DFT results

crystal  symmetry  case  observed  method  remark  result
Rh7Al  Fm-3m  neutral V_{Rh} center (next to 12 Rh), 32-atom cell  -  r2SCAN meta-GGA  -  mean radial shift ⟨Δr⟩ of the defect's first neighbours (negative if inward) -0.009 Å; largest host-atom relaxation distance 0.009 Å
HfTiSe3Te  P21/m  Nb_{Ti} center, 1 in 4  -  r²SCAN+rVV10  -  density of states within about 0.4 eV of the Fermi energy 0.392 states/eV per atom
Cs2OsCl5Br  I4mm  (100) surface plane, 3.6 Å film  -  HSE06 hybrid DFT  -  ionization energy 6.07 eV
Ca3LaPd4  P4/mmm  Mg_{Ca} center (next to 6 Ca and 8 Pd), 1 in 12  -  rev-vdW-DF2  doubtful  density of states within about 0.4 eV of the Fermi energy 0.405 states/eV per atom
CrRu6Pd2  Immm  -  -  r2SCAN meta-GGA  -  density of states within about 0.4 eV of the Fermi energy 0.992 states/eV per atom
TaMoSe4  C2/m  -  -  DFT-LDA  -  density of states within about 0.4 eV of the Fermi energy 0.558 states/eV per atom
VMo4  C2/m  (100) surface plane, 6.3 Å film  -  WC  -  density of states within about 0.2 eV of the Fermi energy 0.933 states/eV per atom
V3Co  Pm-3n  -  -  WC  doubtful: the average over energy may be far from the value at the Fermi level itself, and can even change the other way  density of states within about 0.4 eV of the Fermi energy 1.054 states/eV per atom
NiAs-type AlP  -  (11-20) surface plane, 5.4 Å film  -  DFT (PBEsol)  -  E_surf 1.19 J/m^2
Mg2TiO4  Pbam  neutral Ti vacancy, 28-atom cell, from the pure elements  -  DFT (PBEsol)  -  formation energy E_f 15.39 eV
HfIr8  I4/mmm  -  -  SevenNet-l3i5 (machine-learned potential)  -  formation energy -0.27 eV per atom
Zr2TiRh3  Immm  -  -  DFT (PBEsol)  without LO-TO splitting  highest-frequency Γ mode without LO–TO splitting 277 cm^-1
GaAl5N5P  Cm  neutral N vacancy (site 5 of 5), 36-atom cell  -  r2SCAN meta-GGA  -  highest spin magnetic moment among all atomic sites 0.109 Bohr magnetons
Mg2LaSnGe  I4mm  -  -  DFT (PBEsol)  -  frequency of the lowest Γ-point optical mode (negative values denote imaginary frequencies) 78.20 cm^-1
CaTi2O4  Cmcm  Hf_{Ca} center, 1 in 6  -  HSE06 hybrid DFT  -  energy of substitution 1.91 eV
HgZn4S3Se2  Imm2  (010) surface plane, 7.9 Å film  -  HSE06 hybrid DFT  -  average nearest-neighbor distance 2.356 Å; slab thickness d between the centres of the outermost atoms 6.484 Å; shortest interatomic distance d_min 2.290 Å
Ca3IrAl3Si2  -  thin film exposing the (10-10) face, about 12 Å thick (on the ordered crystal's own axes)  -  DFT-LDA  -  calculated VBM–CBM gap 0.00 eV
TiNb2Mo  Fm-3m  (110) surface plane, 4.5 Å film  -  r2SCAN meta-GGA  -  vacuum work function 4.36 eV
Ag2Al2S2TeSe  P1  -  -  HSE06 hybrid DFT  -  Debye temperature Θ_D from the average sound velocity 239.8 K
Sc2SbTe  R3m  (11-20) surface plane, 8.1 Å film  -  DFT-LDA  -  vacuum work function 4.07 eV
ZrTa3C4  I4/mmm  -  -  r²SCAN+D3(BJ)-ATM+SOC  -  density of states within about 0.4 eV of the Fermi energy 0.288 states/eV per atom
Fr2NaFeCl6  Fm-3m  (110) surface plane, 14.6 Å film  -  optPBE-vdW  -  ionization energy 6.18 eV
Sc2In2GaN5  R-3m  neutral V_{Sc} center, 30-atom cell  -  DFT (PBEsol)  doubtful: the moment doesn't fit the electron count, so bands are partly filled on this k-mesh  total spin magnetic moment of the cell 0.756 Bohr magnetons; highest spin magnetic moment among all atomic sites 0.130 Bohr magnetons
L21 TiFe2Sn  -  -  volume 13.96 Å³/atom (diffraction)  r2SCAN meta-GGA  -  mean atomic volume 13.5 Å³/atom